Calculated properties

Within PET-OMat-S (machine-learned potential), hexagonal V$_{5}$Ge$_{3}$ (#193) (-2% uniaxial strain parallel to [1$\bar{1}$00]) is found to have a volume of 14.0 A^3/atom. When unstrained V5Ge3 (P63/mcm) is measured, the volume is 14.23 Å³/atom (diffraction).
Within HSE, orthorhombic Sr$_{3}$SnTe$_{4}$ (#25) is found to have an E$_{f}$ of -1.51 eV atom⁻¹.
CdHfO3 (R-3) was studied in HSE, where its calculated lowest direct bandgap equals 4.766 eV.
cubic Rh$_{7}$Co (#225) was studied in HISS (remark: not the ground state), where its bulk modulus K equals 265 GPa.